crystal  space group  system  observed  method  remark  result
trigonal SrCuO6I  #149  +1.5% uniaxial strain parallel to [1-100]  -  HSE06  -  average volume per atom 13.6 Å3/atom
rhombohedral Cs3Sc2AlSb3H3  #146  -  -  MS1  -  average volume per atom 33.2 Å3/atom
tetragonal intermetallic CuNbAl2  #123  -  -  HSE06  -  average volume per atom 14.8 Å3/atom
MgLaCuP2  P3m1  -  -  GGA-PBEsol  -  harmonic mean of the directional hole effective masses 0.385 m0; G_Hill 45.11 GPa; VRH Young's modulus 114.6 GPa; C11 152.6 GPa; C12 46.66 GPa
Si3GeO8  Pmmm  -  -  r²SCAN  -  calculated Eg^dir 4.947 eV
cubic lutetium iron antimonide Lu3FeSb  #221  -  -  optB88-vdW  -  average volume per atom 24.9 Å3/atom
orthorhombic intermetallic Ta6MoRh  #65  -  -  GGA-PBEsol  without LO-TO splitting  highest Γ-point phonon frequency 221 cm^-1
rhombohedral Cd2Zn2S3Te  #160  -  -  HISS+SOC  -  calculated Eg^dir 0.519 eV; harmonic mean of the directional hole effective masses 0.271 m0
monoclinic Sn2SiGe5  #8  biaxially strained by +3% in the (001) plane  -  r²SCAN  without LO-TO splitting  highest Γ-point phonon frequency 359 cm^-1
orthorhombic intermetallic FeMn2Pt2Ni4  #71  -  -  PBEsol+DMFT  not the ground state  largest paramagnetic-state d-shell local moment at long times 3.358 Bohr magnetons; instantaneous d-shell moment (maximum over sites) 3.569 Bohr magnetons
LiNi  R-3m  on the lattice of MgNi  -  HSE06  -  DOS within ~0.2 eV of EF 0.286 states/eV per atom; spin polarisation near the Fermi level -25.56 %; largest on-site spin moment 0.830 Bohr magnetons
tetragonal intermetallic ScZrNi2  #123  -  -  HSE06  -  ΘD (elastic) 352.0 K
hexagonal scandium indium nitride Sc2InN  #194  in the Y2InN lattice  -  HSE06  -  calculated energy band gap 0.00 eV
tetragonal LiAgB2O4  #82  -  -  optB86b-vdW  -  average volume per atom 8.6 Å3/atom
orthorhombic SnGe5Si2  #35  biaxially strained by +1.5% in the (001) plane  -  LDA  -  DOS within ~0.2 eV of EF 0.037 states/eV per atom; strain energy 3.953 meV atom⁻¹; half-trace of the in-plane stress tensor (compression negative) 1.788 GPa
monoclinic rubidium thorium gold selenide Rb2ThAu2Se4  #12  -  -  HSE06  doubtful: it includes the strain energy of another functional's geometry  enthalpy of formation -1.18 eV/atom
TaNi5  Cmmm  -2.25% biaxial strain in the (001) plane, other dimensions held  -  mBEEF  -  DOS within ~0.2 eV of EF 0.785 states/eV per atom
trigonal scandium aluminum nitride ScAlN2  #156  -2.25% uniaxial strain parallel to [11-20]  -  GGA-PBEsol  -  lowest Γ-point phonon frequency excluding acoustic modes (imaginary reported as negative) 195.2 cm^-1; κl,avg (300 K) 71.56 W/mK; basal-plane (⊥ c) lattice thermal conductivity at T = 300 K 79.04 W/mK; phonon thermal conductivity along the c-axis at 300 K 56.61 W/mK; average lattice thermal conductivity of the isotopically pure crystal at 300 K 71.60 W/mK
MnCo2Pd  P4mm  at 6 GPa  -  AM05  -  average volume per atom 11.9 Å3/atom
rhombohedral Hf3BN  #160  -  -  GGA-PBEsol  -  bulk modulus B 159 GPa
orthorhombic magnesium zinc oxide Mg2ZnO3  #71  -  -  r²SCAN  -  average volume per atom 10.5 Å3/atom
cubic intermetallic Zr6PtIn  #200  -  -  PET-MAD-S 1.6 (machine-learned potential)  -  G_Hill 40.06 GPa; VRH Young's modulus 105.9 GPa; C11 178.7 GPa; C12 59.40 GPa; C44 30.55 GPa; Voigt-Reuss-Hill Poisson ratio ν_VRH 0.322
chalcopyrite AgAlS2  -  -  band gap = 3.13 eV (single crystal, room-temperature gap)  B1WC  -  calculated Eg^dir 3.043 eV
ZnAlAsO  Pca21  -  -  r2SCAN+D3(BJ)  -  lowest Γ-point phonon frequency excluding acoustic modes (imaginary reported as negative) 79.95 cm^-1
cubic barium indium oxide BaIn2O4  #227  at p = 4.5 GPa  BaIn2O4 (P21/c) at ambient pressure: volume = 14.68 Å³/atom (diffraction)  MACE-MPA-0 (machine-learned potential)  -  average volume per atom 16.3 Å3/atom
rhombohedral sodium hafnium tungsten oxide Na2HfWO6  #148  -  -  GGA-PBEsol  -  average volume per atom 12.0 Å3/atom
trigonal lead cadmium iodide Pb2CdI6  #162  -  -  rev-vdW-DF2  without LO-TO splitting  highest Γ-point phonon frequency 122 cm^-1
Ag2CuTaTe4  P-42m  at 1.5 GPa  -  LDA  -  calculated energy band gap 0.94 eV
tetragonal calcium iridium copper silicide CaIrCuSi2  #119  -  -  r²SCAN  -  product of resistivity and electron mean free path along the c direction 14.23 10⁻¹⁶ Ω m²
monoclinic lithium scandium bromide LiScBr4  #10  -  -  r2SCAN+D3(BJ)  -  enthalpy of formation -2.07 eV/atom
BeHF  I212121  -  -  r²SCAN  -  static dielectric constant ε0 3.6
tetragonal gallium telluride Ga2Te5  #87  -  Ga2Te5 (I4/m): smallest direct gap = 1.36 eV (film, optical absorption corrected for scattering)  HSE06  -  calculated energy band gap 1.63 eV